Calculated properties

1. In4Rh3 (R-3m), neutral missing Rh atom (VRh) (14-fold site), 28-atom supercell, Rh-rich conditions: PET-OMat-S (machine-learned potential) formation energy E_f 0.64 eV
2. ordered In0.2Ga0.8As(1 0 0) surface (I-4m2), thickness t = 4.1 Å: HISS+SOC calculated Eg (direct) 2.254 eV; vs measured: In0.2Ga0.8As (alloy, F-43m): band gap = 1.13 eV (film, 300 K, direct; epitaxial single crystal on (100) GaAs, n = 1e17-1e18 cm-3, electroreflectance)
3. BaLa2PdO5 (P4/mbm), Fe substituting for Pd, 1 in 4: SCAN+rVV10 calculated largest spacing between adjacent energy levels near the Fermi level 1.538 eV, calculated occupied-unoccupied gap 1.538 eV
4. Al2GaP3(1 1 0) surface (C2221), thickness t = 5.2 Å: LDA valence band maximum below the vacuum level 5.91 eV
5. Ga2BP3(0 1 0) surface (Cm), thickness t = 16.3 Å: LDA (remark: doubtful: it includes the strain energy of another functional's geometry) surface energy σ 1.06 J m⁻²
6. In2S3 (Pbam): rVV10 atomic volume 24.7 Å^3/atom; vs measured: In2S3 (R-3c): volume = 21.83 Å³/atom (diffraction)
7. ordered PdSe0.75S1.25 (P3m1): r2SCAN calculated bandgap 0.00 eV
8. PbFCl-type NdSF(0 0 1) surface, thickness t = 6.8 Å: SevenNet-l3i5 (machine-learned potential) surface energy σ 0.53 J m⁻²
9. La4AgAl (P4/mmm), (110) surface, 10.9 Å film: vdW-DF-cx calculated bandgap 0.00 eV
10. ZnN6 (P1), Al substituting for Zn, 1 in 4: r²SCAN+D4 (remark: doubtful: the cells may differ in a second way, such as a distortion that only some of them made, so their differences needn't come from the stated change) calculated largest spacing between adjacent energy levels near the Fermi level 2.480 eV, calculated occupied-unoccupied gap 0.000 eV
11. GeSi3 (I-42d), (110) surface, 11.6 Å film, hydrogen-capped: r2SCAN valence band maximum below the vacuum level 4.70 eV
12. Sn2Zn2LaMg2 (R-3m): r²SCAN+SOC calculated bandgap 0.00 eV
13. NbRh3 (Pm-3m): HSE06 calculated bandgap 0.00 eV
14. Hf3SiN(1 1 0) surface (Cmcm), thickness t = 9.6 Å: r²SCAN+SOC vacuum work function 3.69 eV
15. Al3Co2Si (Fd-3m), Pd substituting for Co (PdCo), 1-in-8 replacement: PBEsol substitution energy 0.57 eV
16. NiCo3SiGe(1 0 0) surface (Pmn21), thickness t = 3.7 Å: SOGGA (remark: doubtful: it includes the strain energy of another functional's geometry) surface energy σ 2.38 J m⁻²